First-principles data

PET-OMat-S+D3(BJ) (machine-learned potential) run on Cd6Te5Se (P31m), (10-10) surface, 20.8 Å film finished: specific surface energy = 0.33 J/m^2
DFT (PBEsol) run on HfWO4 (P21), neutral O vacancy (site 3 of 4), 24-atom cell, from the pure elements finished: defect formation enthalpy ΔH_f = 5.30 eV
DFT (PBE) run on kyawthuite (BiO₄Sb) finished: lattice constant a = 12.15 angstrom, b-axis length = 4.959 angstrom, cell parameter along the c axis = 5.631 angstrom, theoretical density = 7.950 g/cm^3, mean nearest-neighbor separation = 2.031 angstrom, β angle of the conventional unit cell = 103.5 deg; vs lab value: b = 4.889 Å (powder XRD, on the paper's own axes)
optB88-vdW run on MoN₂V (P-6m2) (remark: doubtful: it includes the strain energy of another functional's geometry) finished: ΔE_f = -0.98 eV/atom
DFT (PBE) run on B₄FeNi₃ (Pm) finished: theoretical E_g = 0.00 eV
DFT (PBE) run on ordered Sc₀.₅In₀.₅N (C2/m) finished: theoretical E_g = 1.19 eV
DFT (PBE) run on BaMgN₂Na₂O₈ (P-3) (remark: doubtful) finished: directionally averaged hole effective mass (harmonic mean) = 2.359 m_0
PBE+D3(BJ) run on Bi₂SSeTe (R3m) finished: lattice constant a = 4.167 angstrom, cell parameter along the c axis = 28.55 angstrom, theoretical density = 7.619 g/cm^3, mean nearest-neighbor separation = 2.946 angstrom, average interlayer spacing = 9.515 angstrom
MACE-MPA-0 (machine-learned potential) run on FeNi₄ (C2/m) finished: Voigt–Reuss–Hill shear modulus = 89.55 GPa, Young's modulus E in the Hill approximation = 233.2 GPa
DFT (PBE) run on ordered Ga₀.₅Al₀.₅N (Cm), cadmium atom occupying an aluminum lattice site (site 2 of 3), site fraction 1/9 finished: total spin magnetic moment of the cell = 0.929 μ_B, largest atomic spin magnetic moment = 0.131 μ_B
DFT-LDA run on NbS₄W (Pm), 2D sheet, 2 ML finished: electronic density of states near the Fermi level (within about 0.2 eV) = 0.483 states/eV per atom
DFT (PBEsol) run on Rb2TeSe4 (C2/m), Nb substituting for Te, 16.7% Nb finished: theoretical largest E_g near the Fermi energy = 0.253 eV, theoretical HOMO-LUMO gap = 0.253 eV